DFT results

| Compound | Space group | Case | Functional | Remark | Result | measured |
|---|---|---|---|---|---|---|
| rhombohedral Zr6CAs | R-3 | - | MS-B86bl | - | E_f -0.42 eV/atom | - |
| ZrRe3S5Te3 | P3m1 | - | rev-vdW-DF2 | - | E_f -0.38 eV/atom | - |
| SnMgSSe | - | 2D sheet, +2.25% biaxial strain in its plane | DFT (PBEsol) | - | electron effective mass m* 0.22 mₑ | - |
| monoclinic C6H4N2O | P21/c | at 2 GPa | r2SCAN+D3(BJ) | - | electron effective mass m* 3.26 mₑ | - |
| CdAlCl5 | Immm | - | optB88-vdW | without LO-TO splitting | ω_max(Γ) 347 cm⁻¹ | - |
| 6H-SiC | P63mc | started as P63mc (form 1) | r2SCAN meta-GGA | - | V/N 10.3 Å^3/atom | volume 10.36 Å³/atom (6-layer polytype, diffraction) |
| Mn4CoNi15 | P4/mmm | - | DFT (PBEsol) | - | calculated band gap Eg 0.00 eV | - |
| KAgC2N2 | R-3m | - | r2SCAN meta-GGA | - | E_f -0.09 eV/atom | KAgC2N2 (P-31c): formation enthalpy -16.3 kJ/mol (298.15 K) |
| Ba2CaTaO6 | C2/m | - | SevenNet-0 (machine-learned potential) | - | E_f -2.85 eV/atom | - |
| orthorhombic Mo3Ru3AgAl | Pmm2 | - | SOGGA | - | E_f 0.18 eV/atom | - |
| Sr6IrO | P-31m | - | DFT (PBEsol) | - | B0 18 GPa | - |
| tetragonal BaCuAsF | P4/nmm | - | HSEsol | - | mean density of states in a window of roughly ±0.2 eV centred on EF 0.295 states/eV per atom | - |
| trigonal ordered Cd0.75Hg0.25Se0.625Te0.375 | P3m1 | - | r2SCAN meta-GGA | - | E_f -0.55 eV/atom | - |
| rhombohedral In6WO12 | R-3 | - | HSE06@PBE | - | calculated band gap Eg 3.58 eV | - |
| triclinic C4H5N3O5 | P-1 | - | TM | - | calculated band gap Eg 2.56 eV | - |
| monoclinic ZrTiMoO6 | Cm | on the lattice of HfZrMoO6 | rMS-RPBEl | - | magnetic moment per atom 0.22 μB/atom | - |
| rhombohedral PrAlH6 | R-3m | - | DFT (PBEsol) | - | V/N 8.7 Å^3/atom | - |
| orthorhombic Li2GeO3 | Cmc21 | - | rigid-ion Morse (force field) | - | V/N 11.0 Å^3/atom | volume 10.66 Å³/atom (diffraction) |
| hexagonal V2MoZrN4 | P-6m2 | - | r2SCAN meta-GGA | - | B0 307 GPa | - |
| tetragonal In5CN4 | I4/m | - | DFT (PBEsol) | - | mass density 8.348 g/cm3; ⟨dNN⟩ 2.313 Å; cell parameter a 7.397 Å; length of lattice vector c 4.669 Å; mean In-site bond distance (CN = 6) 2.338 Å | - |
| SrPbHf2O6 | Imm2 | -1.5% biaxial strain in the (100) plane | HSE06 hybrid DFT | - | absorption edge at α = 10 μm⁻¹ 5.078 eV; reflectance at 589 nm 12.96 %; refractive index n (λ = 589 nm) 2.125; optical extinction coefficient at a wavelength of 589 nm 0.000; refractive index n (λ = 193 nm) 2.869; optical extinction coefficient at a wavelength of 193 nm 0.707 | - |
| monoclinic Sc2TiC2 | C2/m | on the lattice of Sc2MnC2 | DFT (PBEsol) | - | mean density of states in a window of roughly ±0.2 eV centred on EF 0.691 states/eV per atom | - |
| trigonal SrAg2SeTe | P3m1 | - | rev-vdW-DF2 | - | GH 9.93 GPa; VRH-averaged elastic modulus E 27.78 GPa; elastic constant C11 70.10 GPa; elastic constant C12 35.32 GPa; elastic constant C13 33.55 GPa | - |
| monoclinic BeCdHgSe3 | Cm | - | PET-MAD-S 1.6 (machine-learned potential) | - | V/N 24.5 Å^3/atom | - |
| tetragonal Ir3Au | I4/mmm | - | RPA@r2SCAN | - | E_f 0.33 eV/atom | - |
| tetragonal NpPd2Si2 | I4/mmm | +1.2% biaxial strain in the (110) plane | HSE06 hybrid DFT | not the ground state | magnetic moment per atom 0.85 μB/atom | - |
| cubic Ir3Ge | Pm-3m | on the lattice of Ni3Ge | r2SCAN meta-GGA | - | ⟨dNN⟩ 2.498 Å; mean Ir-site bond distance (CN = 12) 2.498 Å | - |
| hexagonal MnGe | P6/mmm | spins ferromagnetic | HSE06 hybrid DFT | doubtful | E_f 0.13 eV/atom | - |
| orthorhombic CS2 | Pbcn | - | rVV10 | - | calculated band gap Eg 2.51 eV | - |
| tetragonal CuAlTiSe4 | I-4 | - | DFT (PBEsol) | - | lowest Γ-point phonon frequency excluding acoustic modes (imaginary reported as negative) 51.23 cm⁻¹; absorption edge at α = 10 μm⁻¹ 1.375 eV; reflectance at 589 nm 38.13 %; refractive index n (λ = 589 nm) 3.510; optical extinction coefficient at a wavelength of 589 nm 1.533; refractive index n (λ = 193 nm) 1.898 | - |
| GdOH | R-3m | +1.5% biaxial strain in the (0001) plane | DFT (PBEsol) | doubtful | electron effective mass m* 4.87 mₑ | - |
| orthorhombic PbH3BrClF | Pnma | at 4 GPa | r2SCAN+D3(BJ) | - | harmonic mean of the directional hole effective masses 0.934 mₑ | - |